First-principles data

Formula, Method, Volume [Å³/atom], measured
ζ′-Au5Sn, r2SCAN, 18.4, volume = 17.88 Å³/atom (diffraction)